Y4SbO4Cl in P2/m | PBE | ρ_calc 5.186 g/cc | mean nearest-neighbour (NN) spacing 2.412 angstrom | unit-cell parameter a 6.697 angstrom | lattice constant b 3.888 angstrom | length of lattice vector c 7.096 angstrom | β angle of the conventional unit cell 91.15 °
YGaN2 in I41/amd | PBEsol | ρ_calc 6.325 g/cc | mean nearest-neighbour (NN) spacing 2.045 angstrom | unit-cell parameter a 4.802 angstrom | length of lattice vector c 8.501 angstrom | mean Ga-site bond distance (CN = 6) 2.259 angstrom
LiGa3 in Pm-3m | r²SCAN | ρ_calc 5.604 g/cc | mean nearest-neighbour (NN) spacing 2.829 angstrom | unit-cell parameter a 4.001 angstrom | mean Ga-site bond distance (CN = 12) 2.829 angstrom
CuSnO2 in P4mm | PBE+D3(BJ) | ρ_calc 5.909 g/cc | mean nearest-neighbour (NN) spacing 2.035 angstrom | mean Cu-site bond distance (CN = 4) 1.960 angstrom
Ga2InN3 in P-3m1 | PBEsol | ρ_calc 7.841 g/cc | mean nearest-neighbour (NN) spacing 2.160 angstrom | unit-cell parameter a 3.087 angstrom | length of lattice vector c 7.601 angstrom | mean Ga-site bond distance (CN = 6) 2.142 angstrom
ordered GeS1.25Se0.75 in P3m1 | PBE+D3(BJ) | ρ_calc 4.664 g/cc | mean nearest-neighbour (NN) spacing 2.470 angstrom | unit-cell parameter a 3.476 angstrom | length of lattice vector c 23.40 angstrom | mean Ge-site bond distance (CN = 6) 2.474 angstrom
Pd3Sn in Pmmn | PBEsol | ρ_calc 11.60 g/cc | mean nearest-neighbour (NN) spacing 2.773 angstrom | unit-cell parameter a 4.590 angstrom | lattice constant b 5.715 angstrom | length of lattice vector c 4.779 angstrom | mean Pd-site bond distance (CN = 12) 2.812 angstrom
Nb4AsP3 in P1 | PBE | ρ_calc 6.817 g/cc | mean nearest-neighbour (NN) spacing 2.546 angstrom | unit-cell parameter a 6.229 angstrom | lattice constant b 6.757 angstrom | length of lattice vector c 6.760 angstrom
Li3As in P63/mmc | PBEsol | ρ_calc 2.533 g/cc | mean nearest-neighbour (NN) spacing 2.527 angstrom | unit-cell parameter a 4.330 angstrom | length of lattice vector c 7.730 angstrom | mean As-site bond distance (CN = 11) 2.684 angstrom [experimental value: density 2.42 g/cm³ (hexagonal, calculated density), a = 4.378 Å (293 K, powder X-ray diffraction)]
Cs6PAs in P-6m2 | PBE | ρ_calc 3.775 g/cc | mean nearest-neighbour (NN) spacing 3.690 angstrom | unit-cell parameter a 6.381 angstrom | length of lattice vector c 11.27 angstrom | first-shell ⟨d⟩ at the Cs site 4.039 angstrom
PdIrGeSi in Pmn21 | PBE | ρ_calc 10.72 g/cc | mean nearest-neighbour (NN) spacing 2.442 angstrom | unit-cell parameter a 3.590 angstrom | lattice constant b 5.585 angstrom | length of lattice vector c 6.173 angstrom | mean Ir-site bond distance (CN = 9) 2.662 angstrom
Pb4MoWCr2O12 in I4/mmm | LDA (remark: not the ground state) | ρ_calc 9.894 g/cc | mean nearest-neighbour (NN) spacing 2.064 angstrom | unit-cell parameter a 5.526 angstrom | length of lattice vector c 15.44 angstrom | mean Pb-site bond distance (CN = 12) 2.758 angstrom
PbB2GeO6 in R-3 | PBE | ρ_calc 5.772 g/cc | mean nearest-neighbour (NN) spacing 1.561 angstrom | unit-cell parameter a 4.850 angstrom | length of lattice vector c 16.84 angstrom | mean Ge-site bond distance (CN = 6) 1.919 angstrom
SrCd2P2 in P-3m1 | PBE | ρ_calc 5.113 g/cc | mean nearest-neighbour (NN) spacing 2.753 angstrom | unit-cell parameter a 4.380 angstrom | length of lattice vector c 7.319 angstrom | mean P-site bond distance (CN = 7) 2.882 angstrom [experimental value: a = 4.338 Å (powder, Guinier X-ray diffraction)]
ZnSnO2 in P21/m | rev-vdW-DF2 | ρ_calc 5.823 g/cc | mean nearest-neighbour (NN) spacing 2.046 angstrom | unit-cell parameter a 4.858 angstrom | lattice constant b 3.488 angstrom | length of lattice vector c 7.408 angstrom | β angle of the conventional unit cell 101.0 °
AlAs | PBEsol | ρ_calc 3.705 g/cc | mean nearest-neighbour (NN) spacing 2.457 angstrom | unit-cell parameter a 5.674 angstrom | mean Al-site bond distance (CN = 4) 2.457 angstrom [experimental value: density 3.76 g/cm³ (zincblende, calculated from lattice parameter), a = 5.661 Å (zincblende, 298 K)]
Pd2Ge in Pnma | PBE | ρ_calc 10.14 g/cc | mean nearest-neighbour (NN) spacing 2.487 angstrom | unit-cell parameter a 6.523 angstrom | lattice constant b 3.762 angstrom | length of lattice vector c 7.618 angstrom | mean Pd-site bond distance (CN = 13) 2.909 angstrom [experimental value: Pd2Ge (Fe2P type, P-62m): density 10.69 g/cm³ (X-ray density)]
MgCuF3 in P2/m | PBE | ρ_calc 3.596 g/cc | mean nearest-neighbour (NN) spacing 1.903 angstrom | unit-cell parameter a 3.854 angstrom | lattice constant b 3.141 angstrom | length of lattice vector c 5.677 angstrom | β angle of the conventional unit cell 103.3 °
HgMg4Te5 in I-4 | r²SCAN | ρ_calc 4.563 g/cc | mean nearest-neighbour (NN) spacing 2.799 angstrom | unit-cell parameter a 10.25 angstrom | length of lattice vector c 6.484 angstrom | mean Mg-site bond distance (CN = 4) 2.795 angstrom
rock-salt AgF in Fm-3m, -1.2% uniaxial strain along [001] | LDA | ρ_calc 7.685 g/cc | mean nearest-neighbour (NN) spacing 2.365 angstrom | minimum first-shell distance around F 2.365 angstrom | largest F–ligand distance in the first coordination shell 2.407 angstrom | mean ε_trans 0.553 % [experimental value: unstrained AgF (rock salt (B1), Fm-3m): density 7.076 g/cm³]
Al3B3N5Sb in Cm | PBEsol | ρ_calc 3.796 g/cc | mean nearest-neighbour (NN) spacing 1.686 angstrom | unit-cell parameter a 13.64 angstrom | lattice constant b 2.973 angstrom | length of lattice vector c 7.018 angstrom | β angle of the conventional unit cell 110.3 °
wurtzite ZnSe | PBE | ρ_calc 5.083 g/cc | mean nearest-neighbour (NN) spacing 2.482 angstrom | unit-cell parameter a 4.048 angstrom | length of lattice vector c 6.646 angstrom | mean Zn-site bond distance (CN = 4) 2.483 angstrom [experimental value: density 5.26 g/cm³ (wurtzite, 300 K), a = 3.996, c = 6.53 Å (hexagonal)]
CaZn3O4 in Pm | PBE | ρ_calc 4.604 g/cc | mean nearest-neighbour (NN) spacing 2.013 angstrom | unit-cell parameter a 5.378 angstrom | lattice constant b 3.410 angstrom | length of lattice vector c 5.905 angstrom | β angle of the conventional unit cell 90.67 °
ScInAlN3 in Cm, Cm order with 57% unlike pairs | PBE | ρ_calc 4.691 g/cc | mean nearest-neighbour (NN) spacing 1.988 angstrom
ScB5N6 in R32 | PBE+D3(BJ) | ρ_calc 2.667 g/cc | mean nearest-neighbour (NN) spacing 1.508 angstrom | unit-cell parameter a 4.624 angstrom | length of lattice vector c 18.47 angstrom | mean Sc-site bond distance (CN = 3) 1.950 angstrom
cubic perovskite BaMoO3 | PBE | ρ_calc 6.920 g/cc | mean nearest-neighbour (NN) spacing 2.204 angstrom | unit-cell parameter a 4.072 angstrom | mean Mo-site bond distance (CN = 6) 2.036 angstrom [experimental value: density 7.08 g/cm³ (cubic perovskite, theoretical density), a = 4.041 Å (cubic perovskite, 300 K, powder XRD)]
Zn3SiS in P3m1 | r²SCAN | ρ_calc 4.522 g/cc | mean nearest-neighbour (NN) spacing 2.321 angstrom | unit-cell parameter a 3.971 angstrom | length of lattice vector c 6.889 angstrom | mean Zn-site bond distance (CN = 10) 3.007 angstrom
CuInSb in I4mm | rev-vdW-DF2 | ρ_calc 7.623 g/cc | mean nearest-neighbour (NN) spacing 2.860 angstrom | unit-cell parameter a 3.207 angstrom | length of lattice vector c 12.72 angstrom | mean Sb-site bond distance (CN = 13) 3.243 angstrom
LiInPb2O6 in Pmm2 | PBEsol | ρ_calc 6.992 g/cc | mean nearest-neighbour (NN) spacing 2.073 angstrom | unit-cell parameter a 3.480 angstrom | lattice constant b 8.294 angstrom | length of lattice vector c 5.201 angstrom | mean Pb-site bond distance (CN = 5) 2.132 angstrom
RhCoPd2 in C2/m | PBEsol | ρ_calc 11.53 g/cc | mean nearest-neighbour (NN) spacing 2.647 angstrom | unit-cell parameter a 8.881 angstrom | lattice constant b 2.676 angstrom | length of lattice vector c 4.618 angstrom | β angle of the conventional unit cell 100.4 °
NaLaSi4 in Pmmm | PBEsol | ρ_calc 3.664 g/cc | mean nearest-neighbour (NN) spacing 2.605 angstrom | unit-cell parameter a 4.115 angstrom | lattice constant b 4.390 angstrom | length of lattice vector c 6.879 angstrom | mean Na-site bond distance (CN = 14) 3.321 angstrom
In2Ga2AlN5 in C2221 | PBE | ρ_calc 5.902 g/cc | mean nearest-neighbour (NN) spacing 2.006 angstrom | unit-cell parameter a 4.701 angstrom | lattice constant b 23.74 angstrom | length of lattice vector c 4.700 angstrom